Formula; Symmetry; System; experimental value; Functional; Result
strontium cobalt ruthenium arsenide (SrCo3Ru3As4); No. 187; -; -; GGA-PBE; volume 15 A^3/atom
magnesium platinum hydride (Mg4Pt3H2); No. 139; -; -; r²SCAN; net magnetic moment μ 0.0 μ_B/atom
Mo9H11; R-3m; -; -; r²SCAN; volume 8 A^3/atom
potassium tetrafluorogallate (KGaF4); No. 121; -; -; r2SCAN+rVV10; "volumetric mass density 3.03 g cm⁻³; formation energy ΔE_cp relative to the most competing phases 133 meV per atom; cohesive energy (E_coh) 4.15 eV/atom"
thallium monotelluride (TlTe); No. 160; -; TlTe (tetragonal, I4/mcm): density = 8.42 g/cm³; vdW-DF-cx; "volumetric mass density 7.57 g cm⁻³; DOS(E_F) 0.15 per eV per atom"
Li3LuAu2Ge2; P-4m2; -; -; r²SCAN; E_f -0.6 eV/atom
strontium manganese chromium nitride (Sr3MnCrN4); No. 5; -; -; r2SCAN+rVV10; "maximum on-site magnetic moment 3.32 μB; magnetic polarization J 0.00 T; energy of the lowest non-ferromagnetic order relative to the ferromagnetic state -26 meV per magnetic atom"
BaCrO4; P21/m; no spin; BaCrO4 (Pnma): volume = 15.38 Å³/atom (diffraction); GGA-PBE; volume 16 A^3/atom
WSrTeO6; No. 113; -; -; r²SCAN; net magnetic moment μ 0.0 μ_B/atom
intermetallic GdPd3; No. 221; -; volume = 16.98 Å³/atom (diffraction); r²SCAN; volume 17 A^3/atom
europium tantalate (EuTaO4); No. 141; -; -; r²SCAN; E_f -3.1 eV/atom
intermetallic Dy2Pd2In; No. 127; -; -; GGA-PBE; "volumetric mass density 9.75 g cm⁻³; formation energy ΔE_cp relative to the most competing phases -13 meV per atom; DOS(E_F) 0.55 per eV per atom"
iron nickel silicide (FeNiSi2); No. 146; -; -; GGA-PBE; "volumetric mass density 6.36 g cm⁻³; formation energy ΔE_cp relative to the most competing phases 2 meV per atom; cohesive energy (E_coh) 5.23 eV/atom; DOS(E_F) 0.22 per eV per atom"
intermetallic NbNi3; No. 59; -; -; r²SCAN; mismatch between the occupied parts of the Ni d band and the copper d band 0.82 eV
rubidium copper fluoride (RbCu2F6); No. 141; -; -; r²SCAN; net magnetic moment μ 0.0 μ_B/atom
tantalum vanadium boride (Ta2V3B4); No. 71; -; -; r²SCAN; incompressibility 276 GPa
BaSrAuBi; F-43m; -; -; r²SCAN; E_f -1.0 eV/atom
rubidium vanadium nitride (RbVN2); No. 129; -; -; r2SCAN+rVV10; "shear modulus G 37 GPa; Young modulus 95 GPa"
CsSbS2; No. 15; -; -; r²SCAN; ion-clamped dielectric constant (r²SCAN) 4.34
D022 Pd3V; No. 139; -; -; r²SCAN; "maximum on-site magnetic moment 1.61 μB; magnetic polarization J 0.00 T; magnitude of the spin polarization at the Fermi level 0.0 %; energy of the lowest non-ferromagnetic order relative to the ferromagnetic state -80 meV per magnetic atom"
S2Br4O3; No. 2; -; -; r2SCAN+D4; E_f -0.5 eV/atom
rubidium hexafluorophosphate (RbPF6); No. 148; -; -; r2SCAN0; "computed E_g^dir 11.55 eV; volumetric mass density 3.41 g cm⁻³; formation energy ΔE_cp relative to the most competing phases -230 meV per atom"
Bi3LiO4Cl2; No. 38; -; -; HSE; computed E_g^dir 3.97 eV
Ca2Hf5O12; P-1; -; -; GGA-PBE; volume 13 A^3/atom
LaBiAs; P4/nmm; -; -; r²SCAN; volume 29 A^3/atom
intermetallic LuMgCd; No. 194; -; -; r²SCAN; E_f -0.2 eV/atom
Ta2BSe2; P-3m1; -; -; r2SCAN+rVV10; E_f -0.9 eV/atom
Ti4GeC3 MAX phase; -; -; -; r²SCAN; E_f -1.0 eV/atom
cesium technetium telluride (CsTc3Te3); No. 176; -; -; r2SCAN+rVV10; volume 28 A^3/atom
Sr2FeTiO6; Fm-3m; -; -; r2SCAN+U; net magnetic moment μ 0.0 μ_B/atom
lithium beryllium nitride (Li4BeN2); No. 166; -; -; HSE; net magnetic moment μ 0.0 μ_B/atom
KFeAs2; P21/m; -; -; r²SCAN; "maximum on-site magnetic moment 2.95 μB; magnetic polarization J 0.00 T; magnitude of the spin polarization at the Fermi level 0.0 %; energy of the lowest non-ferromagnetic order relative to the ferromagnetic state -242 meV per magnetic atom"